First-principles data

| Compound | Symmetry | System | observed | Method | Remark | Result |
|---|---|---|---|---|---|---|
| TaNiGa | #157 | germanium incorporated on the gallium sublattice (Ge_Ga), 1 of 9 replaced | - | GGA-PBEsol | - | substitutional energy 0.14 eV |
| wurtzite zinc(II) sulfide | #186 | neutral copper at an interstitial site (Cu_i), supercell of 36 atoms | - | GGA-PBEsol | doubtful | total spin magnetic moment of the cell 0.500 μB; maximum spin magnetic moment on a single atom 0.069 μB |
| Ti5Zn2Al | #139 | - | - | r²SCAN | - | electronic density of states near the Fermi level (within about 0.4 eV) 0.964 states/eV per atom |
| CoCu2Al | - | (11-20) film, about 8 Å thick, with In for the outermost Al | - | HSE | doubtful | work function φ 4.23 eV |
| bismuth diselenide | #12 | 2D sheet, thickness of 3 layers | - | HSEsol+SOC | - | E_vac − E_CBM 4.41 eV |
| PtPdTeSe3(010) surface | #7 | 12.0 Å thick | - | HSE | - | calculated electronic band gap 0.00 eV |
| MoCu4 | #139 | - | - | r²SCAN | - | lattice parameter a 2.563 Å; c 18.73 Å; density 9.450 g/cm³; mean nearest-neighbor separation 2.532 Å; minimum nearest-neighbour distance 2.518 Å |
| ZrAuCu | #187 | zinc incorporated on the copper sublattice (Zn_Cu), 1 of 12 replaced | - | SOGGA11 | - | electronic density of states near the Fermi level (within about 0.4 eV) 0.613 states/eV per atom |
| WC-type niobium(III) nitride | - | - | volume = 10.44 Å³/atom (diffraction) | r²SCAN | - | volume 10.9 Å³ per atom |
| ordered ZnS0.75Te0.25 | #38 | neutral tellurium on the sulfur site (Te_S) (site 2 of 2), supercell of 32 atoms | - | HSE | - | calculated widest DOS gap near the Fermi level EF 1.801 eV; calculated energy gap between occupied and unoccupied states 1.801 eV |
| RuBiSb(010) surface | #14 | 13.6 Å thick | - | r²SCAN+rVV10 | - | E_vac − E_CBM 4.57 eV |
| SnS | P212121 | (001) surface, 13.9 Å film | bulk SnS (herzenbergite, Pnma): band gap = 1.1 eV (indirect) | HISS | - | calculated electronic band gap 1.85 eV |